Computed values

AgGaTe₂ (silver gallium telluride) (space group I4̄2d), +3.6% [100]/[001] shear strain by HSE06 hybrid DFT → calculated lowest direct band-gap energy E_dir 1.142 eV, ΔE vs. the undeformed cell 3.109 meV atom⁻¹, shear stress 0.895 GPa; vs measured: unstrained AgGaTe2 (chalcopyrite, I-42d): band gap 1.32 eV (298 K, direct)
TiNbSe (space group P4/nmm) by r2SCAN+SOC → D(E) averaged from about 0.4 eV below to about 0.4 eV above EF 0.613 states/eV per atom
SrPbTeO6 (space group P312), +1.5% shear strain between [0001] and [11-20] by MACE-MPA-0+D3(BJ) (machine-learned potential) → ΔE vs. the undeformed cell 0.363 meV atom⁻¹, shear stress 0.491 GPa
AlB₄N₅ (space group Imm2) by TASK (remark: doubtful) → direction-averaged hole mass mh (harmonic mean) 0.696 m_0
ordered In₀.₇₅Ga₀.₂₅As₀.₂₅P₀.₂₅Sb₀.₅ (space group Cm), (001) in-plane biaxial strain of -1.5%, no out-of-plane cell relaxation by r2SCAN meta-GGA → ⟨dNN⟩ 2.540 Å, minimum first-shell distance around In 2.595 Å, first-shell In bond distance (max.) 2.807 Å
ZrAu₅P (space group P4/mmm) by PET-MAD-S 1.6 (machine-learned potential) → ΔHf -0.07 eV per atom
Rh₄AgLi (space group Pmmm), +1.2% [010]/[001] shear strain by HSE06 hybrid DFT → calculated band-gap energy 0.00 eV
ScAl₄P₃Se₃ (space group Pmm2) by DFT (PBEsol) → V/N 23.4 Å³/atom
ordered AgGaS₁.₅Te₀.₅ (space group C2), +1.5% (010) biaxial strain by HSE06 hybrid DFT → lowest optical phonon frequency at Γ (imaginary shown as negative) 34.93 cm-1
ordered Al₀.₅Ga₀.₅O (space group Cc) by DFT (PBEsol) → V/N 15.1 Å³/atom
Cu2In (space group Fd-3m) by PBEsol+SOC → D(E) averaged from about 0.2 eV below to about 0.2 eV above EF 0.240 states/eV per atom
ordered Mg₀.₅Zn₀.₅SiSb₁.₅P₀.₅ (space group P1), uniaxial [001] strain of +0.8% by HSE06 hybrid DFT → calculated lowest direct band-gap energy E_dir 1.367 eV, ΔE vs. the undeformed cell 0.450 meV atom⁻¹, stress along the uniaxial loading direction (positive for tension) 0.688 GPa
Pd₃In (space group Pm3̄m), +1.5% (111) biaxial strain by r2SCAN meta-GGA → cell length a 4.021 Å, ρ 11.09 g/cm³, ⟨dNN⟩ 2.817 Å, minimum first-shell distance around In 2.817 Å, first-shell In bond distance (max.) 2.870 Å, lattice strain Δd/d0 of the (111) planes -1.351 %
InGa₆As₅Sb₂ (space group Imm2), +1% (001) biaxial strain by HSE06 hybrid DFT → calculated band-gap energy 0.50 eV
ordered Na₀.₅Li₀.₅BeSb (space group P3̄m1), +3.6% strain along the [112̄0] axis, no transverse cell relaxation by GW (G₀W₀@HSE06) → calculated band-gap energy 1.40 eV
K₂Zn₂STe₂ (space group C2/m) by r2SCAN meta-GGA → ΔHf -0.99 eV per atom
Ir₂PbGe (space group P6̄m2) by rev-vdW-DF2 → highest zone-center phonon frequency of the computed cell 208.7 cm-1, enthalpy of mixing ΔH_mix from the P63/mmc end members IrPb and IrGe 67.45 meV atom⁻¹
ordered In₀.₂₅Al₀.₇₅S (space group P6₃mc) by rVV10 → V/N 23.4 Å³/atom
Ag₂HgSiS₄ (space group I4̄2m) by DFT (PBEsol) → second-order elastic constant C13 60.60 GPa, second-order elastic constant C33 85.29 GPa, second-order elastic constant C44 22.94 GPa, Poisson's ratio from the Hill-averaged bulk and shear moduli 0.379, speed of sound (longitudinal, polycrystalline) 4.105 km/s, S-wave velocity of the polycrystalline material 1.813 km/s
NaBeAs (space group P4/nmm) by r2SCAN meta-GGA → direction-averaged hole mass mh (harmonic mean) 0.307 m_0, energy relative to the P63/mmc phase 24.92 meV atom⁻¹
CaTe (calcium telluride) (space group P6₃/mmc), at p = 1.5 GPa by HSE06 hybrid DFT → calculated band-gap energy 2.38 eV; vs measured: CaTe (Fm-3m) at ambient pressure: optical gap 4.1 eV
SrZrAs2O8 (space group C2/m), at 4 GPa by BEEF-vdW → calculated band-gap energy 3.42 eV
TlSbS₃ (space group Cmc2₁) by vdW-DF3-opt2 → ΔHf -0.26 eV per atom
BiSb₃Se₄Te₂ (space group Cm) by r2SCAN+D3(BJ) → mean bond length at the Sb site for 6-fold coordination 2.939 Å, mean bond length at the Bi site for 6-fold coordination 3.033 Å